[HSE12s] SrCa2Si [P4/mmm], lattice fixed to that of SrCa2Ga: mean density of states in a window of roughly ±0.2 eV centred on E_F = 0.816 states/eV per atom, Fermi-surface average of v_F = 3.927 10⁵ m/s
[SevenNet-l3i5 (machine-learned potential)] MgZrCu4 [F-43m]: lowest q = 0 optical phonon frequency ν_opt (minus sign if imaginary) = 91.05 cm-1
[DFT (r2SCAN)] ordered Ba1.5Sr0.5SnS4 [C2]: lattice constant a = 10.73 Å, cell length b = 7.657 Å, lattice constant c = 10.16 Å, mass per unit volume = 3.950 g/cm^3, mean nearest-neighbour (NN) spacing = 2.584 Å, β angle of the conventional unit cell = 91.25 degrees
[PET-OMat-S+D3(BJ) (machine-learned potential)] Sn3S2Se4 [Cm]: lowest q = 0 optical phonon frequency ν_opt (minus sign if imaginary) = 56.82 cm-1
[MACE-MPA-0 (machine-learned potential)] Ba2MgIn3 [Cm], under 1 GPa: lowest q = 0 optical phonon frequency ν_opt (minus sign if imaginary) = 56.14 cm-1
[DFT (r2SCAN)] Na2CdSiSe4 [I-4]: m_e* = 0.25 mₑ
[SCAN+rVV10] KGaSSe [C2/m] (remark: doubtful: it includes the strain energy of another functional's geometry): formation energy = -1.0 eV/atom
[SevenNet-0 (machine-learned potential)] HfTi2PtAu2Al3 [Amm2]: G_VRH = 19.35 GPa, Young's modulus (Voigt–Reuss–Hill average) = 55.48 GPa, Hill-averaged Poisson ratio = 0.433, longitudinal wave velocity of the polycrystalline aggregate = 4.048 km/s, polycrystalline transverse sound velocity = 1.389 km/s, elastic-constant Debye temperature T_D = 181.6 K
[hybrid DFT (HSE06)] CaMg2Ag3 [P4/mmm]: compression modulus = 51 GPa
[DFT (r2SCAN)] Cu8Ag [I4/mmm]: mass per unit volume = 9.392 g/cm^3, mean nearest-neighbour (NN) spacing = 2.503 Å, lattice constant a = 7.747 Å, lattice constant c = 3.631 Å, average Ag-site bond length (12 nearest neighbors) = 2.625 Å
[DFT (r2SCAN)] Ga2PN [P4/mmm], +2.4% biaxial strain in the (001) plane: lattice constant a = 3.437 Å, lattice constant c = 4.662 Å, mass per unit volume = 5.560 g/cm^3, mean nearest-neighbour (NN) spacing = 2.331 Å, shortest bond length from P to its first coordination sphere = 2.331 Å, first-shell P bond distance (max.) = 2.430 Å
[DFT (r2SCAN)] ordered Zn0.5Hg0.5O [C2/c], (001) biaxial strain, ε_∥ = -4.5%, ε_⊥ = 0: static dielectric constant κ = 13
[revTPSS] W3VC4 [Cmm2]: volume per atom = 10 Å³/atom
[PET-OMAD-S (machine-learned potential)] Y2IrSi [Amm2]: G_VRH = 32.56 GPa, Young's modulus (Voigt–Reuss–Hill average) = 87.66 GPa, Hill-averaged Poisson ratio = 0.346, longitudinal wave velocity of the polycrystalline aggregate = 4.231 km/s, polycrystalline transverse sound velocity = 2.053 km/s, elastic-constant Debye temperature T_D = 247.4 K
[hybrid DFT (HSE06)] Ba3Pd3Zn3Ga2Si [Cm]: mean density of states in a window of roughly ±0.4 eV centred on E_F = 0.462 states/eV per atom
[r2SCAN+D3(BJ)] BeCdSn2SbAs3 [Cm], ε_biax = -3.6% in the (001) plane: volume per atom = 25 Å³/atom
[MACE-MPA-0 (machine-learned potential)] AgHf2Ti [P4/mmm]: G_VRH = 41.41 GPa, Young's modulus (Voigt–Reuss–Hill average) = 110.9 GPa, elastic tensor component C11 = 186.5 GPa, elastic tensor component C12 = 56.26 GPa, elastic tensor component C13 = 101.7 GPa, elastic tensor component C33 = 141.4 GPa
[SevenNet-l3i5 (machine-learned potential)] ZrPbO4 [I-4m2]: ω_max(Γ) of the simulation cell = 725.7 cm-1
[SevenNet-0 (machine-learned potential)] Heusler Co2FeSn [Fm-3m]: volume per atom = 13 Å³/atom
[hybrid DFT (HSE06)] RbK4AgO2Te [P4/mmm]: m_e* = 0.61 mₑ
[HSE06+D3] Sc2S2Se [R-3m]: mass per unit volume = 3.393 g/cm^3, mean nearest-neighbour (NN) spacing = 2.547 Å, lattice constant a = 3.780 Å, lattice constant c = 27.65 Å, average Sc-site bond length (6 nearest neighbors) = 2.655 Å
[rigid-ion Morse (force field)] Ba2ZnO3 [Immm]: volume per atom = 17 Å³/atom [experiment: Ba2ZnO3 (C2/c): volume 17.36 Å³/atom (diffraction)]
[PET-MAD-S 1.6 (machine-learned potential)] ScAuCu [P4/mmm]: ω_max(Γ) of the simulation cell = 264.6 cm-1
[r2SCAN50] ordered RbAuSe0.5S0.5 [Amm2] (remark: doubtful: it includes the strain energy of another functional's geometry): alloy formation enthalpy from the Cmcm parent compounds RbAuS and RbAuSe = 2.181 meV per atom